Compound; Space group; Functional; Result; lab value
Nb4MoRh5; Pmmm, #47; DFT-r2SCAN; "field gradient Vzz (Mo) 0.91 ×10²¹ V/m²; field gradient's asymmetry (Mo) 0.87; quadrupole coupling size (Mo) 0.486 MHz; highest NQR line (Mo) 0.131 MHz"; -
FePd3; I4/mmm, #139; DFT-r2SCAN; bulk modulus 186 GPa; FePd3 (atomically ordered cubic (Cu3Au type), Pm-3m): bulk modulus 188 GPa (single crystal, high-pressure single-crystal neutron diffraction)
Zr2Rh4Pd2B; I4/mmm; DFT-r2SCAN; "colour CIELAB (L*) 78; colour CIELAB (a*) 1; colour CIELAB (b*) -2; colour CIELAB (C*) 3"; -
HoMg2Cu9; P63/mmc, #194; DFT-r2SCAN; resistivity times mean free path along worst axis 20.7 ×10⁻¹⁶ Ω m²; -